Computed values

Within SevenNet-0 (machine-learned potential), In2Ga2As3Sb (space group P3m1) is found to have a volume per atom of 28 Å^3/atom. CoCuW2P4 (space group P-3m1) was studied in rev-vdW-DF2, where its volume per atom equals 14 Å^3/atom. zinc blende CdSe (space group F-43m) (+2% biaxial strain in the (110) plane) was studied in DFT (r2SCAN), where its volume per atom equals 29 Å^3/atom. In experiments on unstrained CdSe (P63mc), the volume is 28.05 Å³/atom (diffraction). BaSr2Cd (space group I4/mmm) (on the lattice of BaSr2Zn) was studied in DFT (r2SCAN), where its ⟨dNN⟩ equals 3.646 Å and its average of the 8 shortest interatomic distances from the Cd site equals 3.511 Å.